Simulation summary

In the lab, NiAl (Pm-3m) shows a bulk modulus of 158 GPa. With DFT-r2SCAN, we obtain for B2 nickel monoaluminide in No. 221 a bulk elastic modulus of 178 GPa.
Calculations on TaWCo<sub>4</sub>B<sub>2</sub> in No. 38 with DFT-r2SCAN yield a magnetic moment of 0.00 μ_B/atom.
With HSE06, with r2SCAN's spin-orbit correction, we obtain for CdZn2Te3 in Cmc21 (light: lamp, lifetime: 1, gap: HSE06, bands: semilocal) a calculated absorber band gap in the cell of 1.67 eV.
With DFT-r2SCAN, we obtain for CaPbSb<sub>2</sub>O<sub>8</sub> in No. 2 a bulk elastic modulus of 159 GPa.
With DFT-r2SCAN, we obtain for Ba<sub>2</sub>La<sub>2</sub>NbAs<sub>5</sub> in No. 2 an E<sub>f</sub> of -1.24 eV/atom.
Calculations on Au<sub>5</sub>Ge<sub>2</sub>As<sub>3</sub> in No. 2 with r2SCAN+rVV10 yield a theoretical density of 10.98 g/cm^3, a decomposition energy (negative if stable) of 14 meV atom⁻¹, an atomization energy per atom of 3.69 eV/atom and a DOS at E<sub>F</sub> of 0.18 per eV per atom.
With r2SCAN+rVV10, we obtain for SmAlSF4 in Cmcm an E<sub>f</sub> of -3.59 eV/atom.
Calculations on V<sub>6</sub>InSn in No. 200 with DFT-PBEsol yield a theoretical density of 7.60 g/cm^3, a decomposition energy (negative if stable) of 74 meV atom⁻¹ and a DOS at E<sub>F</sub> of 2.13 per eV per atom.
Calculations on YMgZrN<sub>3</sub> in No. 12 with DFT-r2SCAN yield a modulus of rigidity (G) of 123 GPa and a Young's modulus of 301 GPa.
With DFT-r2SCAN, we obtain for MnCuGa in No. 74 a bulk elastic modulus of 112 GPa.
With r2SCAN+U, we obtain for Ba<sub>2</sub>MnTaO<sub>6</sub> in No. 139 a magnetic moment of 0.00 μ_B/atom.
With r2SCAN+rVV10, we obtain for Pd<sub>3</sub>Bi in No. 221 an E<sub>f</sub> of -0.23 eV/atom.
With r2SCAN+rVV10, we obtain for Ni<sub>2</sub>Cu<sub>3</sub>Cd<sub>4</sub>Zn<sub>3</sub> in No. 38 a theoretical density of 9.23 g/cm^3, a decomposition energy (negative if stable) of 23 meV atom⁻¹, an atomization energy per atom of 2.81 eV/atom and a DOS at E<sub>F</sub> of 0.30 per eV per atom.
With r2SCAN+U, we obtain for Er<sub>8</sub>Mn<sub>3</sub>Mo<sub>5</sub>O<sub>28</sub> in No. 5 a theoretical density of 7.59 g/cm^3 and a decomposition energy (negative if stable) of 10 meV atom⁻¹.
Calculations on MgAl2Se4 in Pm with r2SCAN+rVV10 yield a theoretical density of 3.71 g/cm^3, a decomposition energy (negative if stable) of 60 meV atom⁻¹ and an atomization energy per atom of 3.96 eV/atom.
Calculations on Ni<sub>2</sub>SeS in No. 51 with r2SCAN+rVV10 yield a V/N of 14.9 Å³ per atom.